MnFe7 [I4/mmm] (double counting: fixed, kelvin: 600) was studied in r2SCAN+DMFT at 600 K with a fixed double counting, paramagnetic, where its paramagnet's gap by DMFT equals 0.0 eV, its paramagnet's largest lasting local moment along one axis by DMFT equals 2.60 μB and its largest instantaneous local moment along one axis by DMFT equals 3.09 μB.
When MnPt (P4/mmm) is measured, the band gap is 0 eV (metallic, no gap). MnPt [P4/mmm] (double counting: fixed, kelvin: 600) was studied in r2SCAN+DMFT at 600 K with a fixed double counting, paramagnetic, where its paramagnet's gap by DMFT equals 0.0 eV, its paramagnet's largest lasting local moment along one axis by DMFT equals 3.85 μB and its largest instantaneous local moment along one axis by DMFT equals 3.97 μB.
Within r2SCAN+DMFT at 600 K with a fixed double counting, paramagnetic, AlCo2Si [Fm-3m] (double counting: fixed, kelvin: 600) is found to have a paramagnet's gap by DMFT of 0.0 eV.
Co2La2Ge2C [C2/m] (double counting: fixed, kelvin: 600) was studied in r2SCAN+DMFT at 600 K with a fixed double counting, paramagnetic, where its paramagnet's gap by DMFT equals 0.0 eV and its mass enhancement by DMFT equals 1.19.
Be2Pt3Fe [P4/mmm] (double counting: fixed, kelvin: 600) was studied in r2SCAN+DMFT at 600 K with a fixed double counting, paramagnetic, where its paramagnet's gap by DMFT equals 0.0 eV, its paramagnet's largest lasting local moment along one axis by DMFT equals 2.63 μB and its largest instantaneous local moment along one axis by DMFT equals 2.83 μB.
Within r2SCAN+DMFT at 600 K with a fixed double counting, paramagnetic, Ni4Li3Ge2 [P-3m1] (double counting: fixed, kelvin: 600) is found to have a paramagnet's gap by DMFT of 0.0 eV, a mass enhancement by DMFT of 1.30, an electronic heat capacity coefficient γ by DMFT, per formula unit of 15.3 mJ/(mol K²), a paramagnet's largest lasting local moment along one axis by DMFT of 0.07 μB and a largest instantaneous local moment along one axis by DMFT of 0.96 μB.
Within r2SCAN+DMFT at 600 K with a fixed double counting, paramagnetic, orthorhombic CoMnSi (double counting: fixed, kelvin: 600) is found to have a paramagnet's gap by DMFT of 0.0 eV, a paramagnet's largest lasting local moment along one axis by DMFT of 2.54 μB and a largest instantaneous local moment along one axis by DMFT of 2.98 μB.
Fe5GeB2 [I4/mcm] (double counting: fixed, kelvin: 600) was studied in r2SCAN+DMFT at 600 K with a fixed double counting, paramagnetic, where its paramagnet's gap by DMFT equals 0.0 eV.